Calculated properties

orthorhombic CeNi [Cmcm, orthorhombic] / r²SCAN / d ln M/d ln V: 2.35 / bulk modulus (K): 53.8 GPa [observed: bulk modulus 22 GPa (powder, 298 K, X-ray diffraction in a diamond anvil cell)]
tetragonal Ca5Si2Bi [I4/mcm, tetragonal] / r²SCAN / d ln M/d ln V: -0.31 / bulk modulus (K): 41.4 GPa